First-principles data

Task: estimate the r2SCAN+rVV10 result for TaSnTe₄ in #187 (shear strain of +4.5% between the [112̄0] and [0001] directions).
Answer: density of states within about 0.2 eV of the Fermi energy 0.768 states/eV per atom

Q: What does r2SCAN give for Ru₃RhAl₄ in #229?
A: The density of states within about 0.2 eV of the Fermi energy is 0.654 states/eV per atom.

Q: What does LDA give for MgAl in #187 (remark: doubtful: the k-mesh, or the interpolation on it, may be too coarse)?
A: The density of states within about 0.2 eV of the Fermi energy is 0.465 states/eV per atom and the average Fermi velocity is 11.25 10⁵ m/s.

Task: estimate the LDA result for HgMgSeTe in P4/mmm.
Answer: density of states within about 0.2 eV of the Fermi energy 0.270 states/eV per atom and average Fermi velocity 7.786 10⁵ m/s

Q: What does PBE give for FeCo2NiB2 in Fmm2 (-3% biaxial strain in the (100) plane)?
A: The density of states within about 0.2 eV of the Fermi energy is 0.918 states/eV per atom, the spin polarization near the Fermi level is -47.72 % and the maximum site-projected spin moment is 1.766 μB.

Task: estimate the PBE result for Sc₂AgAl in #216.
Answer: density of states within about 0.2 eV of the Fermi energy 1.424 states/eV per atom, average Fermi velocity 1.515 10⁵ m/s, C11 61.36 GPa, C12 74.31 GPa, C44 11.10 GPa and direction-averaged ωp 2.445 eV

Q: What does PBEsol give for Ti₃Nb₂C₂N₃ in #44?
A: The density of states within about 0.2 eV of the Fermi energy is 0.389 states/eV per atom.

Q: What does rVV10 give for L11 CuNi (remark: doubtful)?
A: The density of states within about 0.2 eV of the Fermi energy is 0.840 states/eV per atom.

Task: estimate the LDA result for ordered GaP₀.₅Sb₀.₅ in #156 (remark: doubtful).
Answer: density of states within about 0.2 eV of the Fermi energy 0.058 states/eV per atom

Q: What does LDA give for Li₂NCl in #187?
A: The density of states within about 0.2 eV of the Fermi energy is 0.149 states/eV per atom.

Q: What does PBEsol give for rock-salt HfC in #225 (ε_biax = +1% in the (001) plane)?
A: The density of states within about 0.2 eV of the Fermi energy is 0.144 states/eV per atom, the E(ε) − E(0) is 4.450 meV per atom and the average of the two in-plane principal stresses (tension taken as positive) is 5.776 GPa.

Task: estimate the r2SCAN result for WVC₂ in #25 (shear strain of +2.4% between the [001] and [100] directions).
Answer: density of states within about 0.2 eV of the Fermi energy 0.729 states/eV per atom, average Fermi velocity 2.920 10⁵ m/s, E(ε) − E(0) 3.037 meV per atom and stress in shear 4.113 GPa

Task: estimate the LDA+SOC result for Ta in Im-3m.
Answer: density of states within about 0.2 eV of the Fermi energy 1.378 states/eV per atom and average Fermi velocity 5.931 10⁵ m/s

Q: What does PBEsol give for LiPd₃ in #221?
A: The density of states within about 0.2 eV of the Fermi energy is 0.906 states/eV per atom, the average Fermi velocity is 3.251 10⁵ m/s, the direction-averaged ωp is 5.546 eV and the directionally averaged resistivity–mean free path product is 7.412 10⁻¹⁶ Ω m².

Q: What does optB88-vdW give for RuSi₂ in #225 (same cell size and shape as CoSi₂)?
A: The density of states within about 0.2 eV of the Fermi energy is 0.618 states/eV per atom, the average Fermi velocity is 6.345 10⁵ m/s, the C11 is 299.0 GPa, the C12 is 339.5 GPa and the C44 is -58.20 GPa.

Q: What does PBE+D3 give for a two-dimensional crystal of LaTe₃?
A: The density of states within about 0.2 eV of the Fermi energy is 0.260 states/eV per atom.

Task: estimate the PBE result for PtPdSi₂ in #26 (ε_biax = +1% in the (001) plane).
Answer: density of states within about 0.2 eV of the Fermi energy 0.244 states/eV per atom

Q: What does PBE give for RuPdGeSi in #99?
A: The density of states within about 0.2 eV of the Fermi energy is 0.375 states/eV per atom and the average Fermi velocity is 4.185 10⁵ m/s.

Task: estimate the LDA result for L12 TaRh₃ in #221.
Answer: density of states within about 0.2 eV of the Fermi energy 0.525 states/eV per atom and average Fermi velocity 5.352 10⁵ m/s

Task: estimate the TPSS result for ordered Ge₀.₇₅Sn₀.₂₅ in #115 (+1.2% uniaxial deformation along [110]).
Answer: density of states within about 0.2 eV of the Fermi energy 0.061 states/eV per atom, E(ε) − E(0) 0.792 meV per atom and σ (uniaxial, tension positive) 0.788 GPa

Task: estimate the PBE result for Ta2W2C3N in Fmm2 (-1.5% biaxial strain in the (001) plane).
Answer: density of states within about 0.2 eV of the Fermi energy 0.374 states/eV per atom, E(ε) − E(0) 12.44 meV per atom and average of the two in-plane principal stresses (tension taken as positive) -12.23 GPa

Task: estimate the SCAN result for NbC in #187.
Answer: density of states within about 0.2 eV of the Fermi energy 0.763 states/eV per atom and average Fermi velocity 3.869 10⁵ m/s

Task: estimate the optB86b-vdW result for TaNiAl₂ in #119 (-1.5% uniaxial deformation along [001]).
Answer: density of states within about 0.2 eV of the Fermi energy 0.771 states/eV per atom, average Fermi velocity 3.194 10⁵ m/s, E(ε) − E(0) 1.536 meV per atom and σ (uniaxial, tension positive) -2.023 GPa

Q: What does PBE give for B2 NiGa in #221?
A: The density of states within about 0.2 eV of the Fermi energy is 0.452 states/eV per atom and the average Fermi velocity is 7.024 10⁵ m/s.

Task: estimate the LDA result for epsilon-TiH₂ (ε_biax = +0.8% in the (001) plane).
Answer: density of states within about 0.2 eV of the Fermi energy 0.358 states/eV per atom and average Fermi velocity 2.635 10⁵ m/s

Task: estimate the PBEsol result for BaPd₂Sb₂ in #123 (ε_biax = -1% in the (001) plane).
Answer: density of states within about 0.2 eV of the Fermi energy 0.446 states/eV per atom, E(ε) − E(0) 2.025 meV per atom and average of the two in-plane principal stresses (tension taken as positive) -1.218 GPa

Q: What does PBE give for L12 Ni3Fe in Pm-3m (+1% biaxial strain in the (001) plane)?
A: The density of states within about 0.2 eV of the Fermi energy is 0.736 states/eV per atom, the spin polarization near the Fermi level is -59.03 %, the maximum site-projected spin moment is 2.952 μB, the E(ε) − E(0) is 1.579 meV per atom and the average of the two in-plane principal stresses (tension taken as positive) is 2.365 GPa.
Experimentally, unstrained Ni3Fe (Pm-3m) has an ordered moment of 2.97 μB (for Fe, neutron diffraction).

Q: What does r2SCAN give for ScZrCu₂ in #6?
A: The density of states within about 0.2 eV of the Fermi energy is 0.652 states/eV per atom and the average Fermi velocity is 2.396 10⁵ m/s.

Q: What does PBEsol give for SmKO₂ in #194?
A: The density of states within about 0.2 eV of the Fermi energy is 1.491 states/eV per atom, the spin polarization near the Fermi level is 95.58 % and the maximum site-projected spin moment is 4.992 μB.

Task: estimate the PBE result for Si2CGe in Pmn21.
Answer: density of states within about 0.2 eV of the Fermi energy 0.173 states/eV per atom

Task: estimate the PBEsol result for ReMoO₆ in #123 (+1% uniaxial deformation along [100]).
Answer: density of states within about 0.2 eV of the Fermi energy 0.158 states/eV per atom, E(ε) − E(0) 2.470 meV per atom and σ (uniaxial, tension positive) 5.869 GPa

Task: estimate the PBEsol result for TaNi2 in I4/mmm.
Answer: density of states within about 0.2 eV of the Fermi energy 0.441 states/eV per atom and average Fermi velocity 4.173 10⁵ m/s